| crystal | symmetry | case | method | remark | result | experiment |
|---|---|---|---|---|---|---|
| TaWS2Te2 | P3m1 | -3.6% biaxial strain in the (0001) plane | HSE06+D3(BJ) | doubtful: the average over energy may be far from the value at the Fermi level itself, and can even change the other way | mean density of states in a window of roughly ±0.4 eV centred on EF 0.398 states/eV per atom | - |
| CuFSeSr | #129 | - | DFT-LDA | - | bulk modulus 78 GPa | - |
| AlGa3O6 | #36 | - | r²SCAN | - | calculated smallest valence-to-conduction band gap at the same k-point 2.860 eV | Al0.5Ga1.5O3 (alloy, monoclinic beta, C2/m): band gap 5.15 eV (film, XPS energy loss onset) |
| Fe3SiTe2 | P63/mmc | - | HSE | - | magnetization M 1.3 Bohr magnetons per atom | - |
| chalcopyrite CdGeP2 | - | - | mBJ | - | calculated energy band gap 1.8 eV | band gap 1.8 eV (chalcopyrite, 298 K) |
| Cd4OS3 | #31 | under uniaxial strain of -3% in the [100] direction | HSE | - | calculated smallest valence-to-conduction band gap at the same k-point 1.689 eV; total energy per atom referenced to zero strain 3.560 meV atom⁻¹; uniaxial stress (tension positive) -1.636 GPa | - |
| LaSc2ZnN | P4/mmm | - | r²SCAN | - | volume 20 Å³ per atom | - |
| AlCu5Mn | #123 | - | HSE | not the ground state | magnetization M 0.0 Bohr magnetons per atom | - |
| Pd5AuSb3 | P63/mcm | at 2.5 GPa | HSE | - | mean density of states in a window of roughly ±0.4 eV centred on EF 0.306 states/eV per atom | - |
| Os2SSb2Te | #2 | - | r²SCAN | - | unit cell dimension a 6.384 Å; cell parameter along the b axis 6.477 Å; length of lattice vector c 6.519 Å; volumetric mass density 10.49 g/cm^3; average nearest-neighbor distance 2.514 Å; shortest Os–X distance (X in the first shell) 2.382 Å | - |
| Mg6MnO8 | Fm-3m | - | GGA-PBEsol | doubtful | hole eff. mass (directional harmonic avg.) 5.702 m_0 | - |
| Be2Cd3SSe4 | #119 | at the lattice parameters of Be2Zn3SSe4 | GGA-PBEsol | - | me* 0.14 m_0 | - |